We ran MACE-MPA-0+D3(BJ) (machine-learned potential) on tetragonal antimony oxysulfide in P4/nmm and found that its mean atomic volume is 19.7 A^3/atom. As measured, Sb2OS2 (P-1) has a volume of 21.36 Å³/atom (diffraction).
We ran PBE on Hg2As3I in C2/c and found that its mean atomic volume is 28.5 A^3/atom.
We ran MS2 on Mo4AlCrN6 in R3 and found that its mean atomic volume is 9.4 A^3/atom.
When tetragonal Nb2Se8I in I422 is calculated with MACE-MPA-0 (machine-learned potential), the mean atomic volume is 28.6 A^3/atom.
We ran PET-OMat-S (machine-learned potential) on orthorhombic ordered CaSn0.5Ge0.5 in Amm2 and found that its mean atomic volume is 28.1 A^3/atom.
We ran SevenNet-0 (machine-learned potential) on orthorhombic Ta3VO8 in C222 (remark: doubtful: it relaxed to a cell whose proportions differ from the given one's by over 8%) and found that its mean atomic volume is 13.2 A^3/atom.
We ran PBE on trigonal La3AlGa2O9 in P-3m1 and found that its mean atomic volume is 11.7 A^3/atom.
When trigonal InAl2P3 in P3m1 is calculated with PET-OMAD-S+D3(BJ) (machine-learned potential), the mean atomic volume is 21.4 A^3/atom.
We ran PET-OMat-S (machine-learned potential) on cubic ordered Hf0.75Zr0.25N in Pm-3m and found that its mean atomic volume is 11.8 A^3/atom.
When monoclinic Ge2Hf3SiN8 in Pm is calculated with PET-OMAD-S (machine-learned potential), the mean atomic volume is 14.0 A^3/atom.
When trigonal Zn3HgS2Te2 in P3m1 is calculated with Stillinger-Weber (force field), the mean atomic volume is 25.4 A^3/atom.
When monoclinic calcium acetylide-II is calculated with PET-OMat-S (machine-learned potential), the mean atomic volume is 16.2 A^3/atom. Experimentally, CaC2 (P-1) has a volume of 16.32 Å³/atom (diffraction).